First-principles data

Task: estimate the PET-OMat-S (machine-learned potential) result for orthorhombic LiGaO2 in Pna21, #33 (+1% biaxial strain in the (010) plane).
Answer: atomic volume 11.3 Å³/atom
As measured, unstrained LiGaO2 (Pna21) has a volume of 10.75 Å³/atom (diffraction).

Task: estimate the rev-vdW-DF2 result for CoTe2 in P-3m1.
Answer: DOS within ~0.2 eV of EF 0.500 states/eV per atom, mean Fermi velocity ⟨vF⟩ 5.727 10⁵ m/s, unscreened plasma energy averaged over polarisation directions 4.570 eV, intraband plasma energy for polarisation parallel to the basal plane 5.055 eV, unscreened plasma frequency along c 3.398 eV and direction-averaged ρλ 14.65 10⁻¹⁶ Ω m²

Task: estimate the DFT (PBEsol) result for C15 CaIr2.
Answer: calculated density 13.41 g/cm3, mean nearest-neighbor separation 2.801 angstrom, cell length a 7.491 angstrom and mean Ir-site bond distance (CN = 6) 2.649 angstrom
In the lab, it shows a = 7.545 Å (powder).

Q: What does PET-MAD-S 1.6 (machine-learned potential) give for rhombohedral Ge7SeTe6 in R3, #146 (-2.4% biaxial strain in the (0001) plane)?
A: The atomic volume is 27.2 Å³/atom.

Task: estimate the DFT (PBEsol) result for zincblende GeC in F-43m, #216 (-1.5% biaxial strain in the (110) plane).
Answer: atomic volume 11.6 Å³/atom

Task: estimate the DFT (PBE) result for orthorhombic Fe9PtSn2 in Cmmm, #65 (+3.6% uniaxial strain along [100]).
Answer: total magnetic moment per atom 1.78 μB per atom

Q: What does MACE-MPA-0+D3(BJ) (machine-learned potential) give for PbHgTe2 in R3m (+2.4% biaxial strain in the (0001) plane)?
A: The strain energy per atom is 5.908 meV per atom and the mean in-plane stress σ∥ (positive = tensile) is 1.021 GPa.

Q: What does DFT (PBE) give for monoclinic Ni4GeSi3 in Pm, #6 (-1.6% biaxial strain in the (001) plane)?
A: The distance from silicon to the furthest atom in its first coordination sphere is 2.701 angstrom and the strain along the (001) plane normal is 1.725 %.

Task: estimate the DFT (PBEsol) result for 21R-SiC (+2.25% shear strain between [0001] and [1-100]).
Answer: mean nearest-neighbor separation 1.881 angstrom, smallest first-neighbour distance of silicon 1.879 angstrom and distance from silicon to the furthest atom in its first coordination sphere 1.896 angstrom

Q: What does PET-MAD-S 1.6 (machine-learned potential) give for LiCdIn2 in F-43m?
A: The formation energy is -0.13 eV per atom.

Task: estimate the DFT (PBEsol) result for hexagonal Ti2SiGe in P-6m2, #187.
Answer: atomic volume 16.9 Å³/atom

Task: estimate the DFT (PBE) result for monoclinic IrRu7Ge2Si6 in Pm, #6.
Answer: mean Ru-site bond distance (CN = 10) 2.674 angstrom

Q: What does MACE-MPA-0 (machine-learned potential) give for rhombohedral Ba2BiSbO6 in R-3, #148 (-1.6% biaxial strain in the (10-10) plane)?
A: The frequency of the lowest Γ-point optical mode (negative values denote imaginary frequencies) is 54.49 1/cm.

Q: What does DFT (LDA) give for Ba in I4/mmm?
A: The compression modulus is 12 GPa.
Experimentally, Ba (Im-3m) has a bulk modulus of 9.61 GPa (298 K).

Task: estimate the PW91 result for trigonal In2HfTaSi2 in P-3m1, #164 (on the lattice of In2HfZrSi2).
Answer: calculated bandgap energy 0.00 eV

Q: What does DFT (PBE) give for VFe2Al in Fm-3m?
A: The frequency of the lowest Γ-point optical mode (negative values denote imaginary frequencies) is 232.3 1/cm.

Task: estimate the DFT (LDA) result for monoclinic In3GaAlP2As3 in Cm, #8.
Answer: atomic volume 24.2 Å³/atom

Q: What does GFN1-xTB (tight binding) give for a free-standing 2D crystal of MoSe2 (+3% biaxial strain in its plane)?
A: The calculated minimum direct band gap is 1.017 eV.

Q: What does PBE0@PBE give for monoclinic Ge5SiP6 in Cm, #8 (-1.2% uniaxial strain along [100])?
A: The calculated bandgap energy is 1.23 eV.

Task: estimate the DFT (PBE) result for CdZnTe2 in P3m1 (-2.4% biaxial strain in the (0001) plane).
Answer: atomic volume 31.7 Å³/atom

Task: estimate the HSE06@PBE result for trigonal Na3Li3Sb2 in P3m1, #156.
Answer: calculated bandgap energy 1.52 eV

Task: estimate the DFT (PBE) result for hexagonal Ti2CrCo3 in P63/mmc, #194.
Answer: cell length a 4.788 angstrom and unit cell dimension c 7.515 angstrom

Q: What does DFT (r2SCAN) give for Ca4PSbO in Amm2 (Amm2 order with 67% unlike pairs)?
A: The direction-averaged hole mass mh (harmonic mean) is 0.422 m0.

Task: estimate the DFT (PBE) result for rhombohedral SnSi3 in R3m, #160 (+3% uniaxial strain along [0001], other dimensions held).
Answer: strain energy per atom 9.659 meV per atom and stress along the uniaxial loading direction (positive for tension) 4.215 GPa